First-principles data

Crystal & Symmetry & System & Method & Remark & Result & measured \\
\hline
AlB2-type CrB2 & P6/mmm & - & RPBE & - & bulk elastic modulus 234 GPa & bulk modulus = 240.2 GPa (single crystal, 300 K, rectangular parallelepiped resonance) \\
In4Se3 & Pnnm & - & revPBE & - & V/N 31.1 Å³/atom & - \\
KTaO$_3$ (potassium tantalum oxide) & Pm$\bar{3}$m & - & hybrid DFT (HSE06) & - & lattice parameter along the a axis 3.986 Å & a = 3.989 Å (single crystal) \\
corundum-type V2O3 & R-3c & - & PBE+D3 & - & longitudinal sound speed c$_l$ 8.20 km s⁻¹; transverse sound velocity v$_t$ 4.37 km s⁻¹; θ$_D$ 677 K & longitudinal speed of sound = 7.517 km/s (α-Al2O3 type (trigonal), single crystal, 273 K, Hill average, ultrasonic pulse), transverse speed of sound = 4.058 km/s (α-Al2O3 type (trigonal), single crystal, 273 K, Hill average, ultrasonic pulse), Debye temperature = 621.3 K (α-Al2O3 type (trigonal), single crystal, 273 K, from elastic constants, from Hill average moduli, ultrasonic pulse) \\
inyoite (CaB$_3$O$_3$(OH)$_5$·4H$_2$O) & - & - & optB88-vdW & it relaxed far from the starting structure & formation energy per atom -1.63 eV/atom & - \\
defect chalcopyrite Ga$_2$ZnS$_4$ & - & - & PBE0 & - & V/N 21.2 Å³/atom & - \\
rocksalt NaF & Fm$\bar{3}$m & at the r2SCAN geometry & G₀W₀@r²SCAN & - & computed minimum direct energy gap 11.80 eV & band gap = 11.5 eV \\
TbPO4 & I41/amd & - & r²SCAN+D4 & the highest polar mode's & ω$_{TO}$(Γ) 1061 1/cm & - \\
V$_6$O$_{13}$ (vanadium oxide) & C2/m & - & revPBE & - & formation energy per atom -2.21 eV/atom & formation enthalpy = -4420 kJ/mol (298 K) \\
FeBr$_2$ (iron bromide) & P$\bar{3}$m1 & - & PBE+D3 & D3 may have made this false & site-resolved spin magnetic moment of Fe 3.46 μ_B & ordered moment = 3.9 μB (for Fe) \\
BaV$_2$O$_6$·H$_2$O & P2$_1$2$_1$2$_1$ & - & PBE0 & - & elastic modulus C$_{33}$ 30.5 GPa; elastic modulus C$_{44}$ 11.9 GPa; elastic modulus C$_{66}$ 25.5 GPa & - \\
hausmannite (Mn$_3$O$_4$) & - & - & BEEF-vdW & in its own antiferromagnetic order & net spin moment 0.00 μB per atom & saturation moment per atom = 0.264 μB (body-centred tetragonal, 0 K) \\
Bi$_7$O$_5$F$_{11}$ & C2 & - & revTPSS & - & V/N 15.0 Å³/atom & volume = 14.85 Å³/atom (293 K, diffraction) \\
CoBr2 & P-3m1 & - & LAK & in its own antiferromagnetic order & net spin moment 0.00 μB per atom & - \\
diamond-cubic Ge & Fd$\bar{3}$m & - & HSE06+D3 & - & frequency of the highest optical mode at Γ with LO–TO splitting 313 1/cm & zone-centre LO phonon = 9.12 THz (diamond) \\
NiO & Fm-3m & - & B3LYP & - & computed electronic band gap 4.35 eV & band gap = 3.7 eV (rock salt) \\